Computed values

At the GLLB-SC level, Ge2Si (I-4m2, No. 119) ((110) in-plane biaxial strain of -2%) shows an effective mass of electrons of 0.27 m0. According to PBE, ScTaO4 (P-4m2, No. 115) (at p = 2.5 GPa) (remark: doubtful) has an effective mass of electrons of 0.66 m0. At the AM05 level, Zn3STe2 (C222, No. 21) ((001) in-plane biaxial strain of +2.4%) shows an effective mass of electrons of 0.10 m0. According to PBEsol, La2Lu2N3F3 (Pm) has an effective mass of electrons of 0.73 m0. At the PBE level, BaSrTiSnO6 (Pmmm, No. 47) (at p = 2.5 GPa) shows an effective mass of electrons of 0.40 m0. According to r2SCAN, ScGa4Al3N8 (Pm, No. 6) (-3% strain along the [100] axis, no transverse cell relaxation) has an effective mass of electrons of 0.27 m0. At the PBEsol level, HfZr2TiO8 (Pm) shows an effective mass of electrons of 1.18 m0. According to r2SCAN, HfZrO4 (Pc, No. 7) ((001) in-plane biaxial strain of -1.5%, no out-of-plane cell relaxation) has an effective mass of electrons of 2.02 m0. At the r2SCAN level, Pb2HfSnO6 (Pmm2, No. 25) shows an effective mass of electrons of 0.35 m0. According to PBE, BaSrHf2O6 (P4/mmm) (-2% biaxial strain in the (001) plane) has an effective mass of electrons of 0.48 m0. According to PBEsol, Ge3Si3N8 (Cc, No. 9) has an effective mass of electrons of 0.38 m0. According to revPBE+D3(BJ), RbLi6BiO6 (R-3m, No. 166) (in the KLi6BiO6 lattice) has an effective mass of electrons of 0.49 m0. At the optB86b-vdW level, SnGeSi2O8 (Cmm2) (-2% biaxial strain in the (001) plane) shows an effective mass of electrons of 0.34 m0. According to PBEsol, Rb2KFeF6 (Fm-3m, No. 225) (remark: doubtful) has an effective mass of electrons of 8.91 m0. At the GLLB-SC level, TiO2 (P4_2/nmc, No. 137) (in the HfO2 lattice) shows an effective mass of electrons of 1.00 m0. Experimentally, unstrained TiO2 (anatase, I41/amd) has an electron mass of 1 m_e (single crystal). At the TPSS level, TaNb2AsO10 (Pm) shows an effective mass of electrons of 0.77 m0. At the PBE level, TiGeO4 (P-42_1m, No. 113) (in the SnGeO4 lattice) shows an effective mass of electrons of 1.76 m0. According to SCAN, Cs2PdF6 (Fm-3m, No. 225) (uniaxially strained by -2% along [111]) has an effective mass of electrons of 3.16 m0. At the PBEsol level, Ba2ZrPbO6 (P4/mmm, No. 123) shows an effective mass of electrons of 0.20 m0. According to PBE, Mg3Y2As4 (P-43m, No. 215) ((001) in-plane biaxial strain of +1.5%, no out-of-plane cell relaxation) has an effective mass of electrons of 0.46 m0. According to PBE, Na3LiZn2S4 (Imm2) (+2.4% uniaxial strain along [100]) has an effective mass of electrons of 0.23 m0. According to WC, Zn3InGaO6 (R3m) (at 6 GPa) has an effective mass of electrons of 0.19 m0. In experiments on Zn3InGaO6 (R-3m) at ambient pressure, the electron mass is 0.2 m_e (Seebeck coefficient against carrier density). According to PBE, MgZn3O4 (Cm, No. 8) has an effective mass of electrons of 0.21 m0. According to PBEsol, Ce2TiO6 (P-3m1, No. 164) (in the Ce2ZrO6 lattice) (remark: doubtful) has an effective mass of electrons of 5.31 m0. At the r2SCAN level, HgSO4 (F-43m) shows an effective mass of electrons of 0.48 m0. At the r2SCAN level, β-Ge3N4 (P6_3/m, No. 176) ((0001) in-plane biaxial strain of +2.4%, no out-of-plane cell relaxation) shows an effective mass of electrons of 0.21 m0. At the PBE level, stishovite (SiO2) (P4_2/mnm, No. 136) shows an effective mass of electrons of 0.44 m0. Experimentally, SiO2 (amorphous) has an electron mass of 0.5 m_e (film, tunnelling effective mass, thermally grown thin oxide, Fowler-Nordheim tunnelling). At the vdW-DF-cx level, YCuF2Cl2 (P4mm, No. 99) shows an effective mass of electrons of 0.41 m0. At the PBEsol level, Hf3TiO8 (Immm, No. 71) (+3% strain along the [100] axis, no transverse cell relaxation) (remark: doubtful) shows an effective mass of electrons of 1.57 m0. According to rev-vdW-DF2, Mg3H4O5 (P-3m1) (+1% uniaxial strain along [1-100]) has an effective mass of electrons of 0.43 m0. According to PBE, BaSrTi2O6 (P4/mmm, No. 123) has an effective mass of electrons of 0.57 m0. According to LDA, Br2Cl3F3 (Cm) (-1.2% uniaxial strain along [010]) (remark: doubtful: it relaxed to a cell whose proportions differ from the given one's by over 8%) has an effective mass of electrons of 0.92 m0.